Computed values

1. PdPtGeSi in Pm, no. 6, under 10 GPa pressure: PET-OMAD-S (machine-learned potential) mean atomic volume 14.5 Å3/atom
2. B2 WMo, starting from the CsCl-type structure: revPBE density of electronic states g(E) within roughly 0.2 eV on either side of the Fermi level 0.540 states/eV per atom, GH 134.1 GPa, Hill-averaged Young's modulus 347.6 GPa, elastic stiffness coefficient c11 493.4 GPa, elastic stiffness coefficient c12 179.2 GPa, elastic stiffness coefficient c44 120.7 GPa
3. NiFe in P-6m2, no. 187: EAM (force field) mean atomic volume 11.3 Å3/atom; vs experimental value: NiFe (P4/mmm): volume 11.49 Å³/atom (diffraction)
4. Hf₂NTe in Pmm2, no. 25: SevenNet-l3i5 (machine-learned potential) (remark: doubtful: it relaxed to a cell whose proportions differ from the given one's by over 8%) formation energy per atom -0.79 eV/atom
5. Ba₂FeMoO₆ (barium iron molybdate) in I4/mmm, no. 139: DFT-PBEsol density of electronic states g(E) within roughly 0.4 eV on either side of the Fermi level 0.204 states/eV per atom, spin polarization near EF -93.92 %, largest local spin magnetic moment μ_spin 3.693 μB; vs experimental value: ordered moment 0.38 μB (tetragonal double perovskite, for Fe, 290 K, at room temperature, not the low-temperature moment, neutron diffraction)
6. Sc₅InN₆ in P-3m1, no. 164: DFT-PBEsol (remark: doubtful: the gap is so narrow that the bands may be inverted) directionally averaged hole effective mass (harmonic mean) 0.371 m_0
7. CsYCd₈ in C2/m, no. 12: PET-OMat-S (machine-learned potential) (remark: without LO-TO splitting) top zone-centre optical mode 144 cm-1
8. CdGe2I6 in P-3m1, +1% biaxial strain in the (0001) plane: GLLB-SC directionally averaged hole effective mass (harmonic mean) 1.260 m_0
9. Cd₃Hg₂Te₅ in R3m, no. 160, (100) biaxial strain, ε = -1%: DFT-PBE theoretical bandgap 0.00 eV
10. Mg₂H₂SiO₅ in Imm2, no. 44: DFT-PBEsol formation energy per atom -2.34 eV/atom
11. Ti₄Rh₅Ni in P4/mmm, no. 123: DFT-PBEsol mean atomic volume 14.0 Å3/atom
12. Cr4AlSnC2 in P-6m2: DFT-PBEsol mean atomic volume 11.6 Å3/atom
13. Ge₂SeTe in Cm, no. 8, (010) biaxial strain, ε = +2%: DFT (LDA) strain-induced change in total energy 5.318 meV per atom, mean in-plane stress (negative in compression) 1.919 GPa
14. IrAl2 in Fm-3m: MS2 mean atomic volume 16.6 Å3/atom
15. CuAu-ordered InGaP₂: DFT-r2SCAN theoretical direct band gap 1.360 eV; vs experimental value: Ga0.5In0.5P (alloy, F-43m): band gap 1.9 eV (298 K, direct, random alloy (disordered Ga/In))
16. Pd₂Ge in P6₃/mmc, no. 194, under 5 GPa pressure: WC density of electronic states g(E) within roughly 0.2 eV on either side of the Fermi level 0.488 states/eV per atom
17. InBPSb in R3m: DFT-PBEsol mean atomic volume 21.5 Å3/atom
18. MgZn2In2O6 in R3m, +1.6% biaxial strain in the (0001) plane: TPSS theoretical direct band gap 1.005 eV
19. SrCaTi₂O₆ in Cmcm, no. 63, (010) biaxial strain, ε = -2.25%: rigid-ion Morse (force field) strain-induced change in total energy 9.355 meV per atom, mean in-plane stress (negative in compression) -5.735 GPa
20. GaAs in P63mc, on the lattice of GaP: DFT-HSE06 theoretical bandgap 1.82 eV; vs experimental value: unstrained GaAs (zincblende, F-43m): band gap 1.4 eV
21. rutile (titanium dioxide): mBJ directionally averaged hole effective mass (harmonic mean) 2.508 m_0; vs experimental value: TiO2 (anatase, I41/amd): hole mass 0.8 m_e
22. LaIn₂SiGe in I4mm, no. 107: DFT-PBE density of electronic states g(E) within roughly 0.2 eV on either side of the Fermi level 0.541 states/eV per atom
23. InGa₆Sb₇ in R3m, no. 160: DFT-PBE mean atomic volume 30.9 Å3/atom
24. NaInI₂O₆ in Pc, no. 7, (001) biaxial strain, ε = +1.5%: HSE06@PBE theoretical bandgap 1.69 eV
25. Cd₅Hg₂SeTe₆ in Imm2, no. 44: DFT-r2SCAN lattice parameter a 4.603 Å, lattice constant b 32.20 Å, cell parameter along the c axis 6.486 Å, mass density 6.246 g/cm^3, ⟨dNN⟩ 2.787 Å
26. AlBN2 in P3m1, at 16 GPa: DFT-PBE me* 0.49 m_0
27. AuInSn₂ in P-6m2, no. 187: DFT (LDA) mean atomic volume 24.9 Å3/atom
28. Tl2LiInCl6 in P-3m1, +2% uniaxial strain along [0001], other dimensions held: PET-OMat-S (machine-learned potential) strain-induced change in total energy 1.032 meV per atom, stress along the uniaxial loading direction (positive for tension) 0.571 GPa
29. wurtzite tin carbide in P6₃mc, no. 186: optB86b-vdW theoretical direct band gap 0.832 eV
30. In₂CO in P4/mmm, no. 123: MACE-MPA-0 (machine-learned potential) mean atomic volume 13.7 Å3/atom
31. NaNO₂ (sodium nitrite) in Imm2, no. 44, +0.8% uniaxial strain parallel to [010]: HSE06@PBE theoretical bandgap 4.43 eV; vs experimental value: unstrained NaNO2 (Imm2): optical gap 3.22 eV (77 K, optical absorption onset)
32. Bi₄S₃Te₃, atomically thin sheet, uniaxial strain of +3% in the sheet plane, transverse to the shortest primitive vector, no Poisson relaxation: GLLB-SC theoretical bandgap 1.69 eV